Computed values

cubic Y<sub>2</sub>Ni<sub>2</sub>O<sub>7</sub> (#227) was studied in DFT-PBEsol, where its calculated energy band gap equals 0.38 eV. Hf2N2S (Immm) was studied in DFT-HSE06, where its calculated energy band gap equals 3.20 eV. Within DFT-HSE06, monoclinic Ca<sub>3</sub>V<sub>2</sub>O<sub>8</sub> (#15) is found to have a calculated energy band gap of 5.15 eV. Experiment gives Ca3V2O8 (R3c) an optical gap of 3.5 eV (fundamental absorption boundary, optical absorption). Within DFT-HSE06, monoclinic TlBiO<sub>2</sub> (#13) is found to have a calculated energy band gap of 1.62 eV. Within r2SCAN+rVV10, Cd(IO3)2 (Fdd2) is found to have a calculated energy band gap of 3.90 eV. Within vdW-DF-cx, La2GeI2 (P-3m1) is found to have a calculated energy band gap of 0.26 eV. Within optB86b-vdW, trigonal TlBiCl<sub>6</sub> (#149) is found to have a calculated energy band gap of 1.66 eV. Within DFT-HSE06, orthorhombic LaHO (#62) is found to have a calculated energy band gap of 4.69 eV. Within DFT-HSE06, tetragonal TlCdGaS<sub>4</sub> (#82) is found to have a calculated energy band gap of 2.18 eV. Within DFT-HSE06, trigonal KHgSnF<sub>7</sub> (#163) is found to have a calculated energy band gap of 3.90 eV. Within DFT-r2SCAN, orthorhombic RhSiP (#31) is found to have a calculated energy band gap of 0.00 eV. Within DFT-HSE06, trigonal PtTh<sub>2</sub>N<sub>2</sub> (#164) is found to have a calculated energy band gap of 0.97 eV. Within DFT-r2SCAN, orthorhombic LaYAl<sub>2</sub>O<sub>6</sub> (#44) is found to have a calculated energy band gap of 4.67 eV. Within DFT-r2SCAN, cubic ThSb (#221) is found to have a calculated energy band gap of 0.00 eV. trigonal Sr<sub>4</sub>Ca<sub>2</sub>Se<sub>3</sub>Cl<sub>6</sub> (#157) (start: r²SCAN) was studied in GW (G₀W₀@r2SCAN), where its calculated energy band gap equals 5.68 eV. orthorhombic Cd<sub>2</sub>GeO<sub>4</sub> (#33) was studied in DFT-HSE06, where its calculated energy band gap equals 2.54 eV. As measured, Cd2GeO4 (Pnma) has a band gap of 3.15 eV (powder, photoelectrolysis spectra). Within DFT-HSE06, cubic TaCoGe (#216) is found to have a calculated energy band gap of 1.77 eV. rhombohedral RbSbF<sub>6</sub> (#148) was studied in r2SCAN+rVV10, where its calculated energy band gap equals 6.25 eV. Within r2SCAN+rVV10, monoclinic Rb<sub>2</sub>Sn<sub>2</sub>O<sub>3</sub> (#4) is found to have a calculated energy band gap of 2.82 eV. tetragonal CsSn<sub>2</sub>Br<sub>4</sub>Cl (#140) was studied in DFT-HSE06, where its calculated energy band gap equals 3.43 eV. cubic CuGaCl<sub>4</sub> (#218) was studied in DFT-r2SCAN, where its calculated energy band gap equals 2.61 eV. Within r2SCAN+U, rhombohedral MoTeO<sub>6</sub> (#148) is found to have a calculated energy band gap of 2.05 eV. monoclinic Li<sub>2</sub>PdO<sub>3</sub> (#12) was studied in GW (G₀W₀@r2SCAN), where its calculated energy band gap equals 3.14 eV. As measured, it has a band gap of 2.29 eV (UV-vis diffuse reflectance). Within DD-RSH-CAM with spin-orbit coupling, trigonal PbBr<sub>2</sub> (#164) is found to have a calculated energy band gap of 3.54 eV. Measurements on PbBr2 (Pnma) find an optical gap of 3.97 eV (8 K, polarized reflectance).